Simulation summary

| Crystal | Space group | Case | expt. | Method | Remark | Result |
|---|---|---|---|---|---|---|
| Fe3PtNi2 | Cmmm | - | - | PBEsol | - | enthalpy of formation -0.11 eV atom⁻¹ |
| rhombohedral BaTiO3 | R3m | uniaxial [11-20] strain of +0.5% | unstrained BaTiO3 (P4mm): thermal conductivity 3 W/(m K) (ceramic), thermal conductivity 3.9 W/(m K) (single crystal, in the basal plane, 295 K, frequency-domain thermoreflectance), thermal conductivity 2.6 W/(m K) (single crystal, along c, 295 K, frequency-domain thermoreflectance) | r2SCAN | - | softest optical mode frequency at q = 0 (negative if unstable) 168.0 cm-1; isotropic average of the lattice thermal conductivity tensor at room temperature 6.806 W/(m K); lattice contribution to the thermal conductivity normal to the c axis at room temperature 6.940 W/(m K); c-axis phonon thermal conductivity κ_ph at room temperature 6.539 W/(m K); direction-averaged lattice contribution to the thermal conductivity at room temperature with every element isotopically pure 6.834 W/(m K) |
| TaWZr2C4 | P2/m | - | - | PET-OMat-S (machine-learned potential) | - | G_H 183.1 GPa; Young's modulus (Voigt–Reuss–Hill average) 448.0 GPa; Poisson's ratio ν_H in the Hill approximation 0.224; longitudinal sound velocity v_l (polycrystalline) 7.005 km s⁻¹; transverse acoustic velocity v_T in polycrystalline form 4.180 km s⁻¹; θ_D^el 605.1 K |
| NaSrP | F-43m | - | - | RPA@r2SCAN | - | enthalpy of formation -0.95 eV atom⁻¹ |
| Cd6S3SeTe2 | C2/m | - | - | PBEsol | - | average volume per atom 22.5 Å^3/atom |
| ordered Al0.25Ga0.75O | P1 | - | - | PBEsol | - | transverse acoustic velocity v_T in polycrystalline form 3.131 km s⁻¹; θ_D^el 419.3 K |
| In4AlN2As3 | R3m | - | - | SevenNet-l3i5 (machine-learned potential) | - | bulk elastic modulus 65 GPa |
| BaYF5 | P4/mmm | - | - | r2SCAN+D3(BJ) | without LO-TO splitting | maximum zone-center phonon frequency (no LO-TO splitting) 441 cm-1 |
| TaW2Ti2 | I4/mmm | on the lattice of TaW2Mo2 | - | BEEF-vdW | - | near-Fermi-level density of states (DOS, window half-width ≈ 0.2 eV) 1.376 states/eV per atom |
| A15 Cr3Si | - | ε_biax = -3% in the (111) plane | - | r2SCAN | - | softest optical mode frequency at q = 0 (negative if unstable) 225.1 cm-1 |
| TiSiO4 | Cmmm | - | - | vdW-DF3-opt1 | without LO-TO splitting | maximum zone-center phonon frequency (no LO-TO splitting) 851 cm-1 |
| SrZn2AlSi | C2 | - | - | MACE-MPA-0 (machine-learned potential) | - | average volume per atom 20.0 Å^3/atom |
| YAlSbAsO8 | I-4m2 | - | - | r2SCAN | without LO-TO splitting | maximum zone-center phonon frequency (no LO-TO splitting) 983 cm-1 |
| L10 TiAl | - | uniaxial [001] strain of -2% | - | HSE06 | - | softest optical mode frequency at q = 0 (negative if unstable) 286.6 cm-1 |
| ordered In0.5Ga0.5S | Pmn21 | uniaxial [010] strain of -2.4% | - | PBEsol | doubtful: it relaxed to a cell whose proportions differ from the given one's by over 8% | average volume per atom 21.3 Å^3/atom |
| Ru5Ag3 | Amm2 | on the lattice of Ru5Rh3 | - | r2SCAN | - | electrical resistivity at 300 K 51.6 μΩ cm |
| AuBiF4 | I41/amd | - | - | PBEsol | - | electron effective mass m* 1.72 m₀ |
| ordered Sn0.125Ge0.75Si0.125 | I-4 | - | - | r2SCAN | without LO-TO splitting | maximum zone-center phonon frequency (no LO-TO splitting) 373 cm-1 |
| CsAlTe2 | C2/c | - | - | PBEsol | without LO-TO splitting | maximum zone-center phonon frequency (no LO-TO splitting) 353 cm-1 |
| La2RuAg | P21/m | - | - | r2SCAN | - | crystal density 7.616 g cm⁻³; avg. NN distance r_NN 2.847 angstrom; lattice parameter a 6.277 angstrom; unit cell dimension b 4.327 angstrom; lattice parameter c 8.389 angstrom; conventional unit-cell parameter β 111.3 degrees |
| Zn5Se4Te | Imm2 | - | - | r2SCAN | - | θ_D^el 268.4 K |
| InAl3P3Sb | Pmm2 | ε_biax = -3% in the (001) plane | - | HSE06 | - | computed lowest direct band-gap energy E_dir 1.540 eV; strain energy 16.14 meV per atom; mean biaxial stress (tension positive) -3.745 GPa |
| Ta2S5 | Cmmm | - | - | HSE06 | - | near-Fermi-level density of states (DOS, window half-width ≈ 0.2 eV) 0.241 states/eV per atom |
| In6P4SbAs | Cm | - | - | PET-MAD-S 1.6+D3(BJ) (machine-learned potential) | - | G_H 26.51 GPa; Young's modulus (Voigt–Reuss–Hill average) 69.40 GPa; max. Γ phonon freq. (computed cell) 325.7 cm-1; excess enthalpy over a mechanical mixture of Cm In3P2As and Cm In3P2Sb 2.089 meV per atom; Poisson's ratio ν_H in the Hill approximation 0.309; hardness (Vickers, empirical estimate) 4.003 GPa |